First-principles data

- 3R-MoSSe in R3m: DFT-LDA volume per atom 18 Å3/atom
- TaWO4 in Cmmm: r2SCAN meta-GGA (remark: doubtful: it includes the strain energy of another functional's geometry) formation energy from the elements -2.4 eV/atom
- GeBi2S2Te2, sheet, +1% biaxial strain in its plane: DFT (PBEsol) average nearest-neighbour interatomic distance 2.857 Å, z_max − z_min of the atomic positions 10.32 Å, shortest Ge–X distance (X in the first shell) 2.789 Å, longest Ge–neighbour distance in the first coordination sphere 2.789 Å
- LaBiIn2O6 in P-3m1, -1.6% biaxial strain in the (0001) plane: DFT (PBEsol) volume per atom 15 Å3/atom
- Al2TiO5 in Cmc2_1, [010] axis strained by +3%, remaining dimensions unchanged: DFT (PBEsol) average nearest-neighbour interatomic distance 1.876 Å, shortest Ti–X distance (X in the first shell) 1.845 Å, longest Ti–neighbour distance in the first coordination sphere 2.183 Å
- Ga2TeSe in P-6m2, [11-20] axis strained by +2%, remaining dimensions unchanged: PBE+D3(BJ) average nearest-neighbour interatomic distance 2.517 Å, shortest Se–X distance (X in the first shell) 2.527 Å, longest Se–neighbour distance in the first coordination sphere 2.543 Å
- Cs2AgInCl6 double perovskite in Fm-3m: HSE06@PBE calculated minimum direct band gap 2.256 eV
- Mg3P2 in Pn-3m: GW (G0W0 from PBE) calculated minimum direct band gap 1.834 eV; vs experiment: Mg3P2 (Ia-3): band gap = 1.6 eV (approximate value)
- FeNi in R-3m: AM05 formation energy from the elements 0.0 eV/atom
- CdZnO2 in P-4m2, uniaxial strain ε = +1.5% along [100]: HSEsol calculated minimum direct band gap 1.315 eV
- GaAl2N3 in P3m1: HSE06@PBE calculated minimum direct band gap 4.336 eV; vs experiment: GaAl2N3 (alloy, P63mc): band gap = 4.87 eV (film, optical transmittance and reflectance)
- CdCoO2 in P-4m2: RPBE (remark: not the ground state) formation energy from the elements -0.7 eV/atom
- TaNbO5 in Pm, +1.5% uniaxial strain along [001]: DFT (PBE) volume per atom 14 Å3/atom
- quartz-type GeO2, under 3 GPa: rigid-ion Morse (force field) (remark: without LO-TO splitting) highest Γ-point phonon frequency 1032 cm⁻¹; vs experiment: GeO2 (P3121) at ambient pressure: highest zone-centre phonon = 960 cm⁻¹ (Raman)
- IrPt3Ni4Si8 in Pm: PET-OMat-S (machine-learned potential) volume per atom 14 Å3/atom
- NaCl-type YbTe: r²SCAN+rVV10 volume per atom 31 Å3/atom; vs experiment: volume = 32.25 Å³/atom (diffraction)